{"formula": "PbZn5S6", "sg": "P3m1", "xc": "LDA (VWN)", "electron effective mass m* [m_0]": 0.80}
{"formula": "Nb1 Si4 Ti1", "sg": "#51", "case": "-4.5% (001) biaxial strain, out-of-plane dimension fixed", "xc": "DFT (LDA)", "electronic density of states near the Fermi level (within about 0.4 eV) [states/eV per atom]": 0.331}
{"formula": "GaAlSb2", "sg": "P3m1", "xc": "DFT (LDA)", "Hill-averaged shear modulus G_H [GPa]": 32.54, "polycrystalline Young's modulus (Hill) [GPa]": 81.81, "elastic tensor component C11 [GPa]": 104.5, "elastic tensor component C12 [GPa]": 36.44, "elastic tensor component C13 [GPa]": 25.55}
{"formula": "Hf5 N8 Si1", "sg": "#166", "case": "under an applied pressure of 5 GPa", "xc": "DFT-PBE", "theoretical lowest direct bandgap [eV]": 1.326}
{"formula": "Si4 Ta1 Ti3", "sg": "#47", "case": "-1.2% uniaxial deformation along [001]", "xc": "MACE-MPA-0 (machine-learned potential)", "volume per atom [Å³/atom]": 15}
{"formula": "Pb4 S2 Se1 Te1", "sg": "#156", "xc": "PET-OMat-S (machine-learned potential)", "remark": "without LO-TO splitting", "highest phonon wavenumber at q = 0 (without LO–TO splitting) [cm^-1]": 223}
{"formula": "WS3 (tungsten trisulfide)", "sg": "#221", "xc": "rVV10", "electronic density of states near the Fermi level (within about 0.2 eV) [states/eV per atom]": 0.671, "average Fermi velocity [10⁵ m/s]": 5.015}
{"formula": "Mg2SnTiO6", "sg": "Pmm2", "xc": "SevenNet-l3i5+D3(BJ) (machine-learned potential)", "remark": "without LO-TO splitting", "highest phonon wavenumber at q = 0 (without LO–TO splitting) [cm^-1]": 814}
{"formula": "Pb2SSe", "case": "sheet", "xc": "DFT-PBE", "remark": "doubtful", "electron affinity (EA) [eV]": 3.0}
{"formula": "NiSi (nickel monosilicide)", "sg": "#216", "xc": "DFT-r2SCAN", "remark": "doubtful: it includes the strain energy of another functional's geometry", "total-energy difference E − E_Pmmn [meV atom⁻¹]": 684.1}
{"formula": "Cd5 S5 Se1 Zn1", "sg": "#3", "xc": "Stillinger-Weber (force field)", "Hill-averaged shear modulus G_H [GPa]": 37.70, "polycrystalline Young's modulus (Hill) [GPa]": 94.10, "Poisson's ratio (Voigt–Reuss–Hill average)": 0.248, "longitudinal wave velocity of the polycrystalline aggregate [km/s]": 4.786, "v_t (polycrystal) [km/s]": 2.770, "Debye temperature Θ_D from the average sound velocity [K]": 315.5}
{"formula": "Ge1 O4 Si1", "sg": "#65", "case": "-1.6% uniaxial deformation along [100]", "xc": "DFT-PBEsol", "largest Si–ligand distance in the first coordination shell [angstrom]": 1.807, "average transverse strain [%]": 0.221}
{"formula": "beta-Si3N4", "sg": "P63/m", "xc": "DFT-HSE06", "theoretical band-gap energy [eV]": 5.8, "experiment": "Si3N4 (amorphous): band gap 5.0 eV (stoichiometric)"}
{"formula": "L10 NiCu", "case": "(001) in-plane biaxial strain of -2.4%", "xc": "EAM (force field)", "E_strain [meV atom⁻¹]": 8.626, "mean in-plane normal stress in the tension-positive convention [GPa]": -5.315}
{"formula": "Al2 Hf1 O6 Sn1", "sg": "#123", "xc": "MACE-MPA-0+D3(BJ) (machine-learned potential)", "Hill-averaged shear modulus G_H [GPa]": 120.3, "polycrystalline Young's modulus (Hill) [GPa]": 300.5, "elastic tensor component C11 [GPa]": 327.8, "elastic tensor component C12 [GPa]": 146.3, "elastic tensor component C13 [GPa]": 126.3, "elastic tensor component C33 [GPa]": 345.8}
{"formula": "VMn2Tl", "sg": "Fm-3m", "xc": "DFT-PBE", "remark": "doubtful", "electronic density of states near the Fermi level (within about 0.2 eV) [states/eV per atom]": 0.676, "average Fermi velocity [10⁵ m/s]": 2.921, "spin polarization P close to the Fermi level [%]": 3.00, "largest local magnetic moment (spin contribution) [Bohr magnetons]": 2.870}
{"formula": "Au2 Ga1 S4 Sc1", "sg": "#164", "xc": "DFT-PBE", "volume per atom [Å³/atom]": 22}
{"formula": "WS2 (tungsten disulfide)", "sg": "#194", "case": "(0001) in-plane biaxial strain of +2.4%", "xc": "PBE+D3(BJ)", "volume per atom [Å³/atom]": 18, "experiment": "unstrained WS2 (P63/mmc): volume 17.68 Å³/atom (diffraction)"}
{"formula": "ZrSiC2", "sg": "P-6m2", "xc": "rev-vdW-DF2", "formation energy per atom [eV per atom]": 0.8}
{"formula": "Nb1 Se4 Zr1", "sg": "#164", "xc": "PBE+D3(BJ)", "density ρ [g/cc]": 6.197, "mean nearest-neighbor separation [angstrom]": 2.641, "cell parameter a [angstrom]": 3.579, "lattice constant c [angstrom]": 12.08, "average nearest-neighbor distance at the 6-coordinate Nb site [angstrom]": 2.622}
{"formula": "LuNi2B2C (lutetium nickel borocarbide)", "sg": "#139", "case": "under an applied pressure of 4 GPa", "xc": "MACE-MPA-0 (machine-learned potential)", "volume per atom [Å³/atom]": 10}
{"formula": "Ge1 Hf2 O6", "sg": "#71", "xc": "DFT-PBEsol", "electron effective mass m* [m_0]": 0.49}
{"formula": "ZnTe (zinc telluride)", "case": "atomically thin sheet", "xc": "DFT-PBE", "theoretical band-gap energy [eV]": 0.8}
{"formula": "Bi3 N8 V3", "sg": "#6", "xc": "DFT-PBE", "remark": "doubtful", "electron effective mass m* [m_0]": 0.71}